Computed values

BaSrS2O8 (No. 164)
functional: SevenNet-0 (machine-learned potential)
shear modulus (Hill average): 18.51 GPa
Young's modulus (Hill average): 49.14 GPa
elastic constant C11: 73.89 GPa
elastic constant C12: 36.94 GPa
elastic constant C13: 33.26 GPa
elastic constant C33: 71.75 GPa

Al3PAsSb (No. 156)
functional: PET-OMAD-S+D3(BJ) (machine-learned potential)
shear modulus (Hill average): 32.16 GPa
Young's modulus (Hill average): 83.52 GPa
elastic constant C11: 115.2 GPa
elastic constant C12: 47.91 GPa
elastic constant C13: 40.83 GPa
elastic constant C33: 132.8 GPa

Hf2WV2Se10 (No. 164)
functional: PBEsol+DMFT
largest lasting moment of a d shell in the paramagnet: 1.090 μB
largest instantaneous moment of a d shell: 2.053 μB
mass enhancement of the quasiparticles: 1.942

YZrNO2 (No. 24)
functional: MACE-MPA-0 (machine-learned potential)
remark: without LO-TO splitting
top optical phonon: 782 cm⁻¹

ScHf2VC4 (P2/m), -3% biaxial strain in the (010) plane
functional: r2SCAN meta-GGA
lattice constant a: 5.326 Å
lattice constant b: 3.253 Å
lattice constant c: 5.382 Å
density: 9.441 g/cm³
mean distance to the nearest neighbour: 2.161 Å
shortest distance from C to its first shell of neighbours: 2.098 Å

SrGeS2 (P4/mmm)
functional: GAM
bulk modulus: 49 GPa

TaPd6Al (P4/mmm), +1% uniaxial strain along [001]
functional: SG4
volume: 14.6 Å³ per atom

LaRhSi2 (No. 63), -1% [010] uniaxial strain
functional: MACE-MPA-0 (machine-learned potential)
energy relative to the unstrained cell: 0.779 meV/atom
uniaxial stress, positive in tension: -1.274 GPa

KAu2P (No. 122), (001) plane strained biaxially by +1.5%, remaining dimensions unchanged
functional: HSE06 hybrid DFT
remark: doubtful
mean electron mass: 0.22 electron masses

B2 cadmium monoxide, pressurized to 12 GPa
functional: r2SCAN-L
density of states within about 0.2 eV of the Fermi level: 0.257 states/eV per atom
mean Fermi velocity: 1.488 10⁵ m/s

C4H7BrINTe2 (No. 9), +1% [001] uniaxial strain
functional: HSE06 hybrid DFT
calculated band gap: 2.76 eV

Mg2Cu2PAs (No. 187)
functional: DFT (PBEsol)
calculated band gap: 0.00 eV

Y4Hf3Zr3O18 (No. 8)
functional: GW (G0W0 from r2SCAN)
calculated smallest direct gap: 4.483 eV

copper(II) metavanadate (No. 2), +2% [001] uniaxial strain
functional: HSE06 hybrid DFT
longest distance from O to its first shell of neighbours: 1.991 Å

RbCaSbBr6 (No. 162)
functional: PBEsol0
calculated band gap: 2.45 eV

Mn2FeNi9 (No. 164)
functional: r2SCAN meta-GGA
energy of formation: -0.19 eV per atom

Na2Nb2Se3S (P3m1)
functional: HSE06 hybrid DFT
mean electron mass: 0.51 electron masses

Ruddlesden-Popper Sr2TiO4 (I4/mmm), +4.5% shear strain between [110] and [001]
functional: DSH
calculated band gap: 4.72 eV
measured: unstrained Sr2TiO4 (Ruddlesden-Popper n=1 layered perovskite, tetragonal, I4/mmm): band gap = 3.33 eV (powder, UV-Vis diffuse reflectance)

TiNb2Cd (No. 131)
functional: AM05
density of states within about 0.2 eV of the Fermi level: 1.388 states/eV per atom

AgCuIn2S4 (No. 121), shear strain of +3.38% between the [001] and [110] directions
functional: N12
onset of strong absorption (10 per μm): 1.926 eV
reflectance at 589 nm: 24.69 %
refractive index at 589 nm: 2.818
extinction coefficient at 589 nm: 0.623
refractive index at 193 nm: 2.125
extinction coefficient at 193 nm: 1.785

Ti2CrIr2NiAl2 (P-4m2), on the lattice of Ti2CrIr2NiGa2
functional: DFT (PBEsol)
mean distance to the nearest neighbour: 2.581 Å
mean distance from the Al site to its 8 nearest neighbours: 2.595 Å

Y2FeC2 (No. 12), ferromagnetic (100) sheets with alternating magnetization
functional: DFT (PBEsol)
density: 5.668 g/cm³
mean distance to the nearest neighbour: 2.065 Å

bismuth chromite (No. 161)
functional: r2SCAN meta-GGA
remark: not the ground state
volume: 12.0 Å³ per atom
measured: BiCrO3 (C2/c): volume = 11.77 Å³/atom (50 K, diffraction)

IrCu3Al6 (No. 156)
functional: SCAN
density of states within about 0.2 eV of the Fermi level: 0.175 states/eV per atom